Simulation summary

With DFT-r2SCAN, we obtain for Sr(OH)2 (#62) a volume of 12 Å³/atom.
When Ni2MnSn (Fm-3m) is measured, the volume is 13.91 Å³/atom (diffraction). Calculations on Heusler Ni2MnSn (Fm-3m) with DFT-r2SCAN yield a volume of 14 Å³/atom.
With DFT-r2SCAN, we obtain for Ca2Mg3FeAs4 (#156) a volume of 23 Å³/atom.
With r2SCAN+U, we obtain for LiFeO2 (#118) a volume of 9 Å³/atom.
With DFT-r2SCAN, we obtain for ScNi4B (P-6m2) a volume of 12 Å³/atom.
With DFT-r2SCAN, we obtain for SrSi(BO3)2 (#122) a volume of 12 Å³/atom.
In the lab, BaCaAlF7 (P2/c) shows a volume of 13.59 Å³/atom (293 K, diffraction). With DFT-r2SCAN, we obtain for BaCaAlF7 (#113) a volume of 15 Å³/atom.
Calculations on TiFe2Be (#225) with DFT-r2SCAN yield a volume of 11 Å³/atom.
As measured, BiFeO3 (R3c) has a volume of 12.48 Å³/atom (diffraction). Calculations on BiFeO3 (P4mm) with r2SCAN+U yield a volume of 13 Å³/atom.
In the lab, MnO (Fm-3m) shows a volume of 10.97 Å³/atom (diffraction). Calculations on rock-salt MnO (#225) with r2SCAN+U yield a volume of 11 Å³/atom.
As measured, MnSi (P213) has a volume of 11.82 Å³/atom (diffraction). Calculations on B20 MnSi (P213) with DFT-r2SCAN yield a volume of 12 Å³/atom.
In experiments on Sr2MnO4 (I4/mmm), the volume is 12.80 Å³/atom (diffraction). Calculations on Ruddlesden-Popper Sr2MnO4 with DFT-r2SCAN yield a volume of 13 Å³/atom.
Experiment gives BaAl2O4 (P6322) a volume of 14.88 Å³/atom (diffraction). Calculations on paraelectric BaAl2O4 with DFT-r2SCAN yield a volume of 15 Å³/atom.
Calculations on YMnAsO (#129) with r2SCAN+rVV10 yield a volume of 22 Å³/atom.
Calculations on RbFe2F7 (#139) with r2SCAN+U yield a volume of 13 Å³/atom.